Compound & Symmetry & System & Functional & Remark & WF [eV] & lab value \\
\hline
(10-10) Ru$_{2}$IrO$_{6}$ surface & P-3m1 & thickness t = 11.9 Å & DFT-LDA & - & 5.9 & - \\
(110) TiNbRu$_{2}$ surface & P4/mmm & thickness t = 10.8 Å & HSE06 hybrid DFT & - & 4.6 & - \\
(100) MoPt$_{4}$ surface & I4/m & thickness t = 9.3 Å & r2SCAN meta-GGA & - & 5.3 & - \\
Pd4Ni5 & I4/mmm & (110) surface, 11.0 Å film & SOGGA & - & 5.0 & - \\
Ag2CuAl2 & R3m & (11-20) surface, 7.1 Å film & DFT (PBEsol) & - & 4.3 & - \\
Nb2AgF12 & P-1 & sheet, 2 layers & r2SCAN+D3(BJ) & - & 8.7 & - \\
Ti2Te3 & C2/m & (100) surface, 12.0 Å film & DFT (PBEsol) & - & 4.5 & - \\
(001) Mg$_{4}$In$_{4}$Sn surface & I4/mmm & thickness t = 8.8 Å & HSEsol & - & 4.0 & - \\
SrCa$_{4}$Mg & - & thin film exposing the (110) face, around 8 Å in thickness, indices relative to the ordered structure's axes, outermost Ca exchanged for Cd & r2SCAN meta-GGA & - & 3.0 & - \\
(10-10) TiNbGe surface & P-62m & thickness t = 11.9 Å & r2SCAN meta-GGA & - & 4.1 & - \\
(11-20) Ti$_{4}$AlSiN$_{2}$ surface & P-6m2 & thickness t = 7.4 Å & HSE12s & - & 3.3 & - \\
(100) WRh$_{3}$ surface & Pmmn & thickness t = 8.6 Å & HSE06 hybrid DFT & - & 5.1 & - \\
(110) MgSc$_{3}$Ru$_{2}$ surface & P4/mmm & thickness t = 4.5 Å & HISS & - & 3.7 & - \\
(010) Pd$_{2}$Au$_{3}$Sn$_{2}$ surface & C2/m & thickness t = 7.0 Å & HSE06 hybrid DFT & - & 4.3 & - \\
(001) HfTaGe surface & I4/mmm & thickness t = 14.6 Å & SOGGA & - & 3.3 & - \\
(001) IrSbAs surface & P2$_{1}$/c & thickness t = 11.7 Å & DFT-LDA & - & 4.9 & - \\
(010) TaNbNi$_{2}$Al$_{4}$ surface & Cm & thickness t = 3.8 Å & HSE06 hybrid DFT & - & 4.2 & - \\
WMoS3Se & - & As substituting for S (site 2 of 3) in a sheet, 8.33% As & r2SCAN+rVV10 & doubtful & 5.7 & - \\
InSn$_{2}$ & - & thin film exposing the (001) face, approximately 7 Å thick, with Sb on the outermost Sn sites & PBEsol+SOC & - & 4.5 & - \\
9R Li & R-3m & (0001) surface, 14.9 Å film & TASK & - & 3.1 & Li (Im-3m): work function 2.9 eV \\
(100) Nb$_{6}$MoCr surface & I4/mmm & thickness t = 11.3 Å & r2SCAN meta-GGA & doubtful: the cells may be in different spin or electronic states, so their differences needn't come from the stated change & 4.5 & - \\
(010) La$_{2}$RuFeSi$_{4}$ surface & Amm2 & thickness t = 10.5 Å & r2SCAN meta-GGA & doubtful & 3.6 & - \\
AgInSn & F-43m & (110) surface, 7.0 Å film & r2SCAN meta-GGA & - & 4.3 & - \\
Sc3Rh2 & P-3m1 & (0001) surface, 16.6 Å film & r2SCAN meta-GGA & - & 2.8 & - \\